formula; space group; system; method; remark; result; observed
TiNbRu4IrAl3; Amm2; -; PET-OMAD-S (machine-learned potential); -; volume 13.9 Å³ per atom; -
VSe; Cmcm; -; PBE+D3(BJ)-ATM; -; magnetic moment 0.00 μB per atom; -
RbTlBi2O4; C2; +1% uniaxial strain along [100]; HSE06@PBE; -; calculated band gap 3.09 eV; -
indium tribromide (InBr3); -; ultrathin sheet; DFT (PBE); -; formation energy -0.95 eV per atom; -
α-Sn; Fd-3m; -0.8% uniaxial strain along [001]; DFT (PBEsol); -; "density 5.697 g/cm³; mean distance to the nearest neighbour 2.822 Å; shortest distance from Sn to its first shell of neighbours 2.822 Å; longest distance from Sn to its first shell of neighbours 2.822 Å; mean transverse strain 0.276 %"; unstrained Sn (α (gray tin, diamond cubic), Fd-3m): density 5.77 g/cm³
GaAlBN3; P3m1; -; HSE06@PBE; -; calculated band gap 1.63 eV; -
L12 Pd3Au; Pm-3m; -1% biaxial strain in the (110) plane; DFT (PBEsol); -; "density of states within about 0.2 eV of the Fermi level 1.266 states/eV per atom; energy relative to the unstrained cell 2.644 meV/atom; mean in-plane stress, positive in tension -2.649 GPa"; -
Ba2CuSe3; P-6; at 1.5 GPa; DFT (r2SCAN); doubtful: the average over energy may be far from the value at the Fermi level itself, and can even change the other way; density of states within about 0.2 eV of the Fermi level 0.990 states/eV per atom; -
WAsO5; Pnma; -; DFT (PBEsol); -; "density 5.266 g/cm³; mean distance to the nearest neighbour 1.754 Å; lattice constant a 11.40 Å; lattice constant b 5.566 Å; lattice constant c 6.735 Å; mean distance from the As site to its 4 nearest neighbours 1.711 Å"; -
tetragonal barium titanium oxide; -; +1.6% biaxial strain in the (100) plane; DFT (PBEsol); without LO-TO splitting; highest zone-center phonon 541 cm⁻¹; unstrained BaTiO3 (P4mm): highest zone-centre phonon 515 cm⁻¹ (single crystal, Raman)
Cd3SeTe2; P3m1; +0.5% uniaxial strain along [1-100]; bond-order (force field); -; volume 31.8 Å³ per atom; -
ordered AlP0.5As0.5; P-4m2; -; PET-MAD-S 1.6 (machine-learned potential); -; volume 21.7 Å³ per atom; -
Ru5Rh; P-3m1; -2.4% biaxial strain in the (0001) plane; DFT (PBE); -; strain normal to the (0001) plane 1.420 %; -
GaPb3; P63/mmc; +3% biaxial strain in the (0001) plane, other dimensions held; DFT (PBE); -; "density of states within about 0.2 eV of the Fermi level 0.584 states/eV per atom; mean in-plane stress, positive in tension 2.237 GPa"; -
Na3SI; Pm-3m; -; PET-MAD-S 1.6 (machine-learned potential); -; formation energy -1.36 eV per atom; -
ordered Ga0.25In0.75Sb; Amm2; +2.4% uniaxial strain along [010]; DFT (r2SCAN); -; "energy relative to the unstrained cell 3.851 meV/atom; uniaxial stress, positive in tension 1.519 GPa"; -